Computed values

1. Cd3LiRbO4 [Cm]: DFT (PBEsol) (remark: doubtful) static dielectric constant 13
2. Zn2CdSeTe2 [P3m1]: PET-MAD-S 1.6 (machine-learned potential) (remark: without LO-TO splitting) highest zone-center phonon 215 cm-1
3. TiO [P-6m2]: HISS+SOC lowest optical phonon at the zone centre (negative if imaginary) 478.8 cm⁻¹
4. W2MgCaO8 [I-4]: PET-OMat-S (machine-learned potential) volume 12 Å³/atom
5. CuAuZn4 [P4/mmm]: DFT (PBEsol) volume 14 Å³/atom
6. ZnVTi2 [P4/mmm]: rSCAN (remark: doubtful: it includes the strain energy of another functional's geometry) formation energy -0.1 eV/atom
7. Al3Rh2 [P-3m1]: DFT (r2SCAN) calculated band gap 0.0 eV
8. Ir4Cu3Si2 [P-3m1]: HISS calculated band gap 0.0 eV
9. LiC2S2 [C2/m]: DFT (r2SCAN) (remark: without LO-TO splitting) highest zone-center phonon 1486 cm-1
10. SnPt3S6Se2 [P3m1]: r²SCAN+D3(BJ) volume 20 Å³/atom
11. K2SiCl6 [Fm-3m], on the lattice of Rb2SiCl6: RS-DDH calculated band gap 6.5 eV
12. NaAg2BiBr3Cl3 [P1]: DFT (r2SCAN) (remark: doubtful) hole mass (harmonic mean over directions) 1.787 m_e
13. W [Pm-3n], +1% uniaxial strain along [110]: r²SCAN+SOC volume 16 Å³/atom [expt.: unstrained W (Pm-3n): volume = 16.42 Å³/atom (diffraction)]
14. CuGaSeTe [Cc]: DFT (r2SCAN) hole mass (harmonic mean over directions) 0.192 m_e
15. Cu5SbTe2 [I4/mmm], lattice parameters set to Ni5SbTe2 values: rVV10 lowest optical phonon at the zone centre (negative if imaginary) 55.10 cm⁻¹
16. HfAg2BaSe4 [I222]: DFT (r2SCAN) electron effective mass 0.63 m_e
17. SnBrI3 [P2_1]: DFT-LDA (remark: doubtful) electron effective mass 0.48 m_e
18. NaK3N4Cl2 [Cm]: PET-MAD-S 1.6 (machine-learned potential) (remark: without LO-TO splitting) highest zone-center phonon 1946 cm-1
19. GaLaCO [R-3m]: SevenNet-l3i5+D3(BJ) (machine-learned potential) shear modulus (Hill average) 60.49 GPa, Young's modulus (Hill average) 157.7 GPa, elastic constant C11 204.1 GPa, elastic constant C12 81.26 GPa, elastic constant C13 107.0 GPa, elastic constant C33 209.6 GPa
20. ZrGd3O [P-4m2]: r²SCAN+SOC magnetic moment 0.0 μB/atom
21. Nb5VMo2 [C2], -4.5% uniaxial strain along [100]: mBEEF density of states within about 0.2 eV of the Fermi level 0.913 states/eV per atom, energy relative to the unstrained cell 18.00 meV/atom, uniaxial stress, positive in tension -9.293 GPa
22. ZrCs2Cl6 [P-3m1], uniaxially strained by +1.5% along [1-100], zero transverse strain: PET-OMAD-S (machine-learned potential) (remark: without LO-TO splitting) highest zone-center phonon 312 cm-1
23. Cu2LaB2C [I4/mmm]: vdW-DF-cx (remark: doubtful: it includes the strain energy of another functional's geometry) formation energy -0.2 eV/atom
24. RhNb5 [P2/m]: HISS volume 17 Å³/atom
25. LaAuAl [Imm2]: DFT (PBEsol) resistivity at 300 K 49 μΩ cm
26. GdNaSe2 [R-3m]: DFT (r2SCAN) (remark: without LO-TO splitting) highest zone-center phonon 186 cm-1
27. NbZr3CN3 [Amm2]: DFT-LDA (remark: doubtful: it includes the strain energy of another functional's geometry) formation energy -1.7 eV/atom
28. GeSi3 [C2/m]: PET-OMat-S (machine-learned potential) lowest optical phonon at the zone centre (negative if imaginary) 92.66 cm⁻¹
29. SnAuY [P6_3mc]: DFT (r2SCAN) density of states within about 0.2 eV of the Fermi level 0.177 states/eV per atom
30. CdSr2Sb2 [Cmc2_1], uniaxial [001] strain of +1%: hybrid DFT (HSE06) calculated smallest direct gap 1.265 eV, energy relative to the unstrained cell 0.273 meV/atom, uniaxial stress, positive in tension 0.260 GPa
31. Al3Ru2In [P4/mmm]: DFT (r2SCAN) density of states within about 0.2 eV of the Fermi level 0.241 states/eV per atom
32. AlScBi2O6 [R-3]: DFT (PBEsol) bulk modulus 126 GPa